compound & space group & system & functional & result & experimental value \\
\hline
MnCdNi₂ & I4/mmm, No. 139 & - & HSE & calculated energy gap 0.00 eV & - \\
InGa₂Al₃As₆ & P3m1, No. 156 & - & PET-OMat-S (machine-learned potential) & V/N 24.6 Å³/atom & - \\
MgAlSc₈Cd₂Zn₄ & P2/m, No. 10 & - & r²SCAN & mass per unit volume 4.644 g/cm³; average nearest-neighbour interatomic distance 2.917 angstrom; unit-cell edge length a 8.394 angstrom; lattice parameter b 4.830 angstrom; c 8.401 angstrom; lattice angle β of the conventional cell 109.6 deg & - \\
VRh & P4/mmm, No. 123 & +2% strain along the [100] axis, no transverse cell relaxation & HSE & N(E) within ~0.2 eV of EF 0.804 states/eV per atom; ⟨vF⟩ 5.762 10⁵ m/s; E_strain 7.370 meV atom⁻¹; applied uniaxial stress (σ > 0 for tension) 8.280 GPa & - \\
CaRhCoP₂ & I4̄m2, No. 119 & - & PET-OMat-S (machine-learned potential) & C44 79.25 GPa; Poisson's ratio from the Hill-averaged bulk and shear moduli 0.256; polycrystalline P-wave velocity 5.845 km s⁻¹; transverse acoustic velocity vT in polycrystalline form 3.346 km s⁻¹; θD from elastic constants 448.1 K & - \\
TiVSi & P4/nmm, No. 129 & - & HSE & N(E) within ~0.2 eV of EF 0.371 states/eV per atom & - \\
Rb2PdBrCl2I & Amm2 & - & r²SCAN & electron band mass 0.75 mₑ & - \\
zinc orthosilicate-V & Imma, No. 74 & -1.5% (001) biaxial strain & GGA-PBEsol & V/N 9.8 Å³/atom & unstrained Zn2SiO4 (Imma): volume 9.90 Å³/atom (diffraction) \\